## skutterudite RhAs3
revPBE results
isotropic shear modulus: 71.0 GPa
isotropic Young's modulus: 176 GPa
isotropic Poisson's ratio: 0.236
elastic constant C11: 212 GPa
elastic constant C12: 60.1 GPa
elastic constant C13: 60.1 GPa

## rock-salt TaC (Fm-3m)
B3LYP results
volume: 11.3 Å³/atom
observed: volume 11.04 Å³/atom (diffraction)

## RbBiGeS4 (P21/c)
HSE06 results
calculated least direct gap: 3.04 eV

## Sr2InNbO6 (P21/c)
revPBE results
static permittivity: 32.7
observed: Sr2InNbO6 (phase not stated): static permittivity 26 (ceramic, microwave frequency)

## OsO2 (P42/mnm)
BLYP results
volume: 11.2 Å³/atom
observed: volume 10.75 Å³/atom (diffraction)

## zircon-type LuVO4
r2SCANh results
energy of formation: -3.27 eV/atom

## monoclinic Cu2GeS3, structure relaxed at the r²SCAN level
r2SCANh results
calculated least direct gap: 1.03 eV
observed: band gap 1.59 eV (exciton photoluminescence)

## LiBaB9O15 (R-3c)
BEEF-vdW results
energy of formation: -2.53 eV/atom

## rock-salt NaCl (Fm-3m)
rev-vdW-DF2 results
calculated band gap: 5.05 eV
observed: band gap 8.97 eV

## BaNiF4 (Cmc21)
revPBE results
remark: of the electrons alone, at long wavelengths
refractive index: 1.69
birefringence: 0.181

## cubic SrTiO3
vdW-DF-cx results
remark: the highest polar mode's
TO phonon at Γ: 535 cm⁻¹

## Lu5Sn3 (P63/mcm)
MS2 results
lattice constant a: 8.644 Å
lattice constant c: 6.228 Å